Cu$_{2}$GeS$_{2}$Te (Imm2), +2% uniaxial strain along [010] by HSE06 → calculated min. direct gap 1.235 eV, E$_{strained}$ − E$_{unstrained}$ 2.486 meV/atom, uniaxial stress σ (positive in tension) 1.863 GPa
ordered ZnS$_{0.25}$Se$_{0.5}$Te$_{0.25}$ (I$\bar{4}$2m) by PET-MAD-S 1.6+D3(BJ) (machine-learned potential) → bulk elastic modulus 62 GPa
1T-SnSe$_{2}$ (P$\bar{3}$m1) by GW (G₀W₀@HSE06) → calculated band gap 1.45 eV [expt.: optical gap = 1.21 eV (300 K, piezoreflectance)]
Ba$_{2}$Al$_{3}$NiGe$_{4}$ (C222) by r2SCAN (remark: doubtful: it relaxed to a cell whose proportions differ from the given one's by over 8%) → density of states within about 0.4 eV of the Fermi energy 0.432 states/eV per atom, arithmetic mean of the Voigt and Reuss shear moduli 22.35 GPa, Hill-averaged Young's modulus 58.80 GPa, max. Γ phonon freq. (computed cell) 331.1 cm-1, excess enthalpy over a mechanical mixture of I4/mmm BaAl$_{2}$Ge$_{2}$ and I4/mmm BaNi$_{2}$Ge$_{2}$ 39.15 meV/atom, Poisson's ratio ν$_{H}$ in the Hill approximation 0.316
beta-V$_{2}$O$_{5}$ (P2$_{1}$/m), -2.4% biaxial strain in the (001) plane by r2SCAN+D3(BJ) (remark: without LO-TO splitting) → highest optical phonon frequency at Γ 1109 cm-1 [expt.: unstrained V2O5 (P21/m): highest zone-centre phonon = 1017 cm⁻¹ (powder, Raman spectroscopy)]
TiAuZn$_{2}$ (P4/mmm) by r2SCAN → formation energy per atom -0.25 eV/atom
α-Ti (P6$_{3}$/mmc), +1% uniaxial strain along [11-20] by GFN1-xTB (tight binding) → E$_{strained}$ − E$_{unstrained}$ 1.197 meV/atom, uniaxial stress σ (positive in tension) 1.621 GPa
Hf2Sn2SeS (P4mm) by LDA (remark: without LO-TO splitting) → highest optical phonon frequency at Γ 280 cm-1
MgCdInBi (Pmmm) by SevenNet-0 (machine-learned potential) → max. Γ phonon freq. (computed cell) 137.7 cm-1
PNO (I2$_{1}$2$_{1}$2$_{1}$), -1.6% uniaxial strain along [100] by RS-DDH → calculated band gap 8.07 eV
Ba$_{3}$Lu$_{4}$O$_{9}$ (R3), +2.4% biaxial strain in the (10-10) plane by r2SCAN → calculated band gap 3.83 eV [expt.: unstrained Ba3Lu4O9 (R3): band gap = 5.64 eV (powder, diffuse reflectance)]
Sr$_{2}$LaFeRu$_{2}$O$_{9}$ (P$\bar{3}$m1) by MACE-MPA-0 (machine-learned potential) → V/N 12.6 Å³ per atom
VW$_{2}$S$_{4}$ (C2/m) by PBEsol+DMFT → maximum long-time d-shell magnetic moment in the paramagnetic phase 2.803 Bohr magnetons, max. instantaneous d moment 3.019 Bohr magnetons
ZrPtGa (P6$_{3}$/mmc), +1.5% uniaxial strain along [11-20], other dimensions held by r2SCAN → lowest optical-branch frequency at the BZ center (negative for an imaginary mode) 39.33 cm-1
BaZrCo2 (P4/mmm) by MACE-MPA-0 (machine-learned potential) → V/N 21.3 Å³ per atom
TiCr2 (Fd-3m) by HSE12 → V/N 12.9 Å³ per atom [expt.: TiCr2 (P63/mmc): volume = 14.05 Å³/atom (diffraction)]
AlB2-type TiB$_{2}$ (P6/mmm), +2.4% biaxial strain in the (10-10) plane by rSCAN → density of states within about 0.2 eV of the Fermi energy 0.139 states/eV per atom, E$_{strained}$ − E$_{unstrained}$ 19.63 meV/atom, mean in-plane normal stress in the tension-positive convention 14.75 GPa
TaNb2Hg6In3 (Cmmm) by PBEsol → formation energy per atom 0.19 eV/atom
SnS (Cmc2$_{1}$), at 2 GPa by r2SCAN+rVV10 → V/N 23.3 Å³ per atom [expt.: SnS (Pnma) at ambient pressure: volume = 24.54 Å³/atom (diffraction)]
zinc-blende MgSe (F$\bar{4}$3m), +2.4% biaxial strain in the (001) plane by HSE06+BSE → RI at 589 nm (incl. excitons) 2.449 [expt.: unstrained MgSe (rock salt, Fm-3m): refractive index = 2.44 (at 589 nm)]
Mo$_{3}$Cu$_{2}$Al$_{3}$ (P3m1) by PET-OMat-S (machine-learned potential) → formation energy per atom 0.04 eV/atom
ScNaTe2 (R3m), on the lattice of ScAgTe2 by GW (G₀W₀@r2SCAN) → calculated min. direct gap 2.933 eV
rock-salt GaTe, +6.75% shear strain between [001] and [110] by HISS → density of states within about 0.2 eV of the Fermi energy 0.368 states/eV per atom, average v$_{F}$ 11.72 10⁵ m/s, τ 0.781 GPa
Pd, +1.5% biaxial strain in the (111) plane, other dimensions held by rMS-RPBEl → density of states within about 0.2 eV of the Fermi energy 2.190 states/eV per atom, average v$_{F}$ 2.925 10⁵ m/s, direction-averaged Drude plasma frequency 7.199 eV, Drude plasma frequency for light polarized in the basal plane 7.105 eV, Drude plasma frequency for light polarized along c 7.383 eV, (ρλ)_avg over directions 4.438 10⁻¹⁶ Ω m² [expt.: unstrained Pd (Fm-3m): plasma energy = 5.5 eV, plasma energy = 5.67 eV (from infrared Drude fit, optical), plasma energy = 6.5 eV (crystalline, Drude fit)]
ordered Cd$_{0.5}$Zn$_{0.5}$O (P$\bar{4}$m2) by HSE06 → calculated band gap 1.46 eV
Mg2In3GaO8 (R-3m), -3.6% biaxial strain in the (11-20) plane, other dimensions held by r2SCAN → lowest optical-branch frequency at the BZ center (negative for an imaginary mode) 82.10 cm-1, average high-frequency dielectric constant 3.557, n$_{∞}$ (orientational average) 1.886
CuAg$_{7}$S$_{4}$ (Cm) by rVV10 (remark: doubtful) → average distance from Cu to its 6 nearest neighbors 2.579 Å
NbWSbP (Imm2) by HSE06 → density of states within about 0.2 eV of the Fermi energy 0.323 states/eV per atom, average v$_{F}$ 5.784 10⁵ m/s
Ca$_{2}$Ag$_{2}$SeTeF$_{2}$ (P4mm) by vdW-DF → V/N 21.4 Å³ per atom
LaNi$_{2}$PO (Cmcm) by HSE06 → formation energy per atom -1.52 eV/atom
Co$_{2}$AlGe (P4/mmm) by GAM → V/N 11.6 Å³ per atom
TiCuAl4 (P3m1) by PBEsol (remark: without LO-TO splitting) → highest optical phonon frequency at Γ 314 cm-1